Simulation summary

C10H8N2O2S2Sn in P-1 by r2SCAN+rVV10 -> number of 3p electrons per sulfur atom in filled states 4.3, occupied S 3p band center relative to the valence band maximum -2.33 eV
LaCu8Zn4 in I4/mmm by r2SCAN meta-GGA -> zz component of the La electric-field-gradient tensor in its principal axis system 5.26 ×10²¹ V/m², η_Q(La) 0.00, La quadrupolar coupling constant C_Q (absolute value) 26.2 MHz, highest nuclear quadrupole resonance frequency of lanthanum 5.61 MHz, zz component of the Zn electric-field-gradient tensor in its principal axis system -1.47 ×10²¹ V/m², η_Q(Zn) 0.40
Hf2Co2Pd in P4/mbm by r2SCAN meta-GGA -> volume per atom 15.6 Å³ per atom
Li2 O4 Sn1 Sr1 in I-42m by r2SCAN meta-GGA -> electron DOS mass m_de 0.47 m_e, N_c at 300 K 8.1e+18 cm⁻³, gap to the next-higher conduction band 3.04 eV, hole effective mass 3.7 m_e, valence-band density-of-states effective mass 7.3 m_e, N_v at 300 K 5e+20 cm⁻³
Ge2 Zr1 in Cmcm by r2SCAN meta-GGA -> bulk modulus B_0 117 GPa
Cd1 F6 Mg1 Na2 in P2_1/c by r2SCAN meta-GGA -> Mg quadrupolar coupling constant C_Q (absolute value) 1.52 MHz, highest nuclear quadrupole resonance frequency of magnesium 0.412 MHz, zz component of the Cd electric-field-gradient tensor in its principal axis system 2.69 ×10²¹ V/m², η_Q(Cd) 0.66
Ba1 N2 Zr1 in I-42d by r2SCAN meta-GGA -> calculated direct band gap 2.70 eV [observed: Ba1 N2 Zr1 (P4/nmm): smallest direct gap 1.99 eV (298 K, diffuse reflectance)]
Ag2 F6 O3 Ta2 in P2_12_12_1 by r2SCAN meta-GGA -> number of 4d electrons per silver atom in filled states 10, occupied Ag 4d band center relative to the valence band maximum -0.49 eV, number of 5d electrons per tantalum atom in filled states 2.2, occupied Ta 5d band center relative to the valence band maximum -4.87 eV, number of 2p electrons per oxygen atom in filled states 4.9, occupied O 2p band center relative to the valence band maximum -3.18 eV